ilmenite-type magnesium metasilicate by r2SCAN → volume 8.7 Å³ per atom; vs experiment: volume = 8.75 Å³/atom (diffraction)
OsRu3P8 [C2/m] by PBEsol → volume 14.4 Å³ per atom
rock-salt tin selenide by PBEsol → volume 26.4 Å³ per atom; vs experiment: volume = 27.27 Å³/atom (diffraction)
TaNbO<sub>5</sub> [P2/m] by PBE → volume 17.8 Å³ per atom
CoNi2 [P-3m1] by PBEsol → volume 10.4 Å³ per atom
PbSi<sub>2</sub>Ge<sub>3</sub> [Cm] by PBE → volume 25.3 Å³ per atom
Cs3RbBr2I2 [I4mm] by PBEsol → volume 41.0 Å³ per atom
titanium monosilicide [Cmmm] by PET-MAD-S 1.6 (machine-learned potential) → volume 14.5 Å³ per atom